Simulation summary

* ordered InSe0.5S0.5, nanosheet, +1% biaxial strain in its plane: GGA-PBE computed smallest direct gap 1.490 eV
* orthorhombic Cd8SSeTe6 (#25): HSE06@PBE computed smallest direct gap 1.143 eV
* monoclinic NaYC2O6 (#5), +1.6% uniaxial strain along [100]: HSE06@PBE computed smallest direct gap 6.765 eV
* trigonal Ag2PbAsI (#156), +1.5% biaxial strain in the (0001) plane, other dimensions held: PBE+D3 computed smallest direct gap 0.572 eV
* cubic RbCaF3 (#221): PBE0@PBE computed smallest direct gap 9.642 eV [observed: band gap = 10.9 eV]
* ilmenite-type ZnSnO3: B3LYP computed smallest direct gap 3.650 eV [observed: optical gap = 3.7 eV (at an unstated temperature, by optical absorption)]
* trigonal ordered Sc0.5In0.5N (#156), -1.5% biaxial strain in the (0001) plane: GGA-PBEsol computed smallest direct gap 1.460 eV
* 2H-SiC (#186), at 10 GPa: GFN1-xTB (tight binding) computed smallest direct gap 4.281 eV [observed: SiC (cubic, F-43m) at ambient pressure: smallest direct gap = 6.0 eV (300 K)]
* rock salt LiCl (#225), +2% biaxial strain in the (001) plane, other dimensions held: HSE06 hybrid DFT computed smallest direct gap 7.709 eV [observed: unstrained LiCl (Fm-3m): band gap = 9.4 eV]
* CaMgF4 (Cmmm), +3.6% uniaxial strain along [100], other dimensions held: TPSS computed smallest direct gap 7.017 eV
* rhombohedral ordered GaP0.2As0.8 (#160), +1.5% biaxial strain in the (0001) plane: GGA-PBE computed smallest direct gap 0.469 eV [observed: unstrained GaP0.2As0.8 (alloy, F-43m): band gap = 1.62 eV (300 K)]
* Ca2HfZrO6 (P4/mmm), on the lattice of Sr2HfZrO6: DFT-LDA computed smallest direct gap 3.617 eV
* orthorhombic KRbAu2O4 (#38), -2% biaxial strain in the (001) plane: PBE+D3 (remark: doubtful: it relaxed to a cell whose proportions differ from the given one's by over 8%) computed smallest direct gap 1.703 eV
* antifluorite Na2Te, +2.4% uniaxial strain along [111], other dimensions held: HSE06@PBE computed smallest direct gap 2.624 eV
* Si2N2O (Cmc21): DFT-LDA computed smallest direct gap 5.008 eV
* monoclinic Al5P2As2Sb (#8), on the lattice of Ga5P2As2Sb: LAK computed smallest direct gap 1.333 eV
* tetragonal ordered Sn0.25Si0.75 (#115), +1% biaxial strain in the (110) plane: GW (G0W0 from PBE) computed smallest direct gap 0.846 eV
* orthorhombic Ga3Al2P2Sb3 (#44): HSE06@PBE computed smallest direct gap 1.012 eV
* orthorhombic La2Ti2O7 (#36): r2SCAN+SOC computed smallest direct gap 3.403 eV [observed: La2Ti2O7 (P21): optical gap = 4.0 eV]
* dolomite-type CaB2SnO6: PBE+D2 computed smallest direct gap 4.089 eV
* rhombohedral ordered ZnSe0.875Te0.125 (#160): DFT-LDA computed smallest direct gap 0.429 eV
* tetragonal InBP2 (#115): HSEsol computed smallest direct gap 1.133 eV
* rhombohedral CdPtBr6 (#166): HSE06@PBE computed smallest direct gap 2.092 eV
* ScGaN2 (P3m1): GW (G0W0 from PBE) computed smallest direct gap 2.855 eV